DFT (PBE) predicts that PtIn2 [Fm-3m] has a volume per atom of 22.9 Å³/atom. In the lab, it shows a volume of 21.37 Å³/atom (diffraction).

DFT (PBEsol) gives Ir3Co [Cmmm] a volume per atom of 13.3 Å³/atom.